DFT results

ferric niobate in C2/m, #12 was studied in r²SCAN+U, where its volume equals 12.8 Å³ per atom. As measured, FeNbO4 (C2/m) has a volume of 12.11 Å³/atom (diffraction).
CsPt$_{8}$Si$_{8}$ in C2/m, #12 was studied in r²SCAN, where its volume equals 19.2 Å³ per atom.
Within r²SCAN, BeZnP$_{4}$ in Pbca, #61 is found to have a volume of 17.8 Å³ per atom.
Li3Tl2Cd6InTe4Se8 in P2 was studied in r²SCAN+rVV10, where its volume equals 29.5 Å³ per atom.
Within r²SCAN, FeRu$_{2}$Al$_{3}$ in Cmmm, #65 (non-spin-polarized) is found to have a volume of 12.7 Å³ per atom.
Ca$_{2}$MgSi$_{3}$ in Pnnm, #58 was studied in GGA-PBEsol, where its volume equals 21.3 Å³ per atom.
Within HSEsol, SrLaGaO4 in Cmcm is found to have a volume of 12.9 Å³ per atom.
Within r²SCAN+rVV10, BaCaSi in Pnma, #62 is found to have a volume of 32.6 Å³ per atom.
CsLi$_{2}$Sb in P$\bar{3}$m1, #164 was studied in r²SCAN+rVV10, where its volume equals 30.5 Å³ per atom.
Zn$_{4}$PS$_{2}$Br in I$\bar{4}$, #82 was studied in r²SCAN, where its volume equals 21.2 Å³ per atom.
Within r²SCAN, Ni$_{6}$Sn$_{5}$ in C2/c, #15 is found to have a volume of 16.0 Å³ per atom.
Within r²SCAN, SrLa$_{7}$GaAl$_{7}$O$_{24}$ in R3, #146 is found to have a volume of 11.0 Å³ per atom.
Sr$_{4}$ZrGe$_{3}$O$_{12}$ in Im$\bar{3}$m, #229 was studied in r²SCAN, where its volume equals 11.8 Å³ per atom.
Within r²SCAN, R-Nb2O5 in C2/m is found to have a volume of 14.0 Å³ per atom. In experiments on it, the volume is 14.64 Å³/atom (diffraction).
Within HSE, MgGeV$_{2}$O$_{8}$ in P1, #1 is found to have a volume of 12.6 Å³ per atom.
mercury indium selenide in Fd$\bar{3}$m, #227 was studied in r²SCANh, where its volume equals 26.7 Å³ per atom. Experimentally, HgIn2Se4 (I-4) has a volume of 28.00 Å³/atom (diffraction).